- As₂TeS₂(101) surface [C2/m, monoclinic]: r2SCAN+rVV10 surface energy 0.22 J/m2
- LiGdCl₄ [I4₁/a, tetragonal]: r2SCAN bulk modulus 42 GPa
- RhP3 [Im-3]: r2SCAN magnetic moment 0.00 μB/atom
- LiNdO₂ [P2₁/c, monoclinic]: r2SCAN (remark: 4f moments left out) magnetic moment 0.00 μB/atom
- Sr₂Zn₃Al [P6̄m2, hexagonal]: r2SCAN bulk modulus 40 GPa
- Ca2BiO2(AsO4) [Cmc21]: r2SCAN bulk modulus 71 GPa
- GeSb₃Te₆(203̄) surface [P2₁/m, monoclinic]: r2SCAN+rVV10 surface energy 0.23 J/m2
- Sc₈HfN₆ [R3̄, rhombohedral]: r2SCAN shear modulus 78 GPa, Young's modulus 197 GPa
- Ba₂U₂O₇ [Imma, orthorhombic]: r2SCAN density 7.52 g/cm³, energy above competing phases -85 meV/atom, cohesive energy 6.72 eV/atom
- Sc₅MgGa₃(0001) surface [P6₃/mcm, hexagonal]: r2SCAN surface energy 1.41 J/m2
- TbNi2Ir3 [P6/mmm], (11-22) surface, no spin: r2SCAN work function 4.47 eV
- ZnSe [P6₂22, hexagonal]: Boltzmann transport at a constant relaxation time (r2SCAN's bands fitted to HSE06's, with spin-orbit coupling) ratio of the best axis's peak power factor with electrons at 600 K to the worst axis's at that doping 1.0, ratio of the best axis's peak power factor with holes at 600 K to the worst axis's at that doping 3.8, complexity factor with 10²¹ holes per cm³ at 600 K 1.6
- Cu2GaAlSeS3 [P1]: r2SCAN density 4.31 g/cm³, energy above competing phases 17 meV/atom, cohesive energy 3.99 eV/atom
- arsenopyrite-type RuAsS: HSE06 theoretical least direct gap 1.96 eV
- YRu₃B₂(303̄1) surface [P6/mmm, hexagonal]: PBEsol work function 4.17 eV
- Ba₂PaO₄ [Pbam, orthorhombic]: r2SCAN formation energy -3.33 eV/atom
- In₂SiTe [I4̄2d, tetragonal]: r2SCAN+rVV10 volume 31.5 Å³/atom
- CePtSi₂ [Cmcm, orthorhombic]: r2SCAN largest atomic moment 0.87 μB, magnetisation 0.00 T, size of the spin polarisation at Fermi level 0.00 %, lead of parallel spins over the best other order -7 meV per magnetic atom [experiment: ordered moment = 0.45 μB (for Ce, averaged over a spin-density wave, at 0.3 K, by neutron diffraction, on a polycrystal)]
- Al₃AsSe₃ [Cm, monoclinic]: r2SCAN shear modulus 28 GPa, Young's modulus 69 GPa
- CrSi [P213]: PBEsol formation energy -0.37 eV/atom [experiment: formation enthalpy = -53.3 kJ/mol (298 K, Knudsen effusion mass spectrometry)]
- LuCd₄O(BO₃)₃ [Cm, monoclinic]: r2SCAN density 6.42 g/cm³, energy above competing phases 0 meV/atom, cohesive energy 5.33 eV/atom
- NaCaP(111) surface [F4̄3m, cubic]: r2SCAN (remark: may be polar) surface energy 0.61 J/m2
- SrTa2Os2 [I4/mmm]: r2SCAN resistivity at 300 K of a square wire 8 nm wide in r2SCAN 53.0 μΩ cm
- Zn₄O(AsO₄)₂ [P2₁/c, monoclinic]: r2SCANh magnetic moment 0.00 μB/atom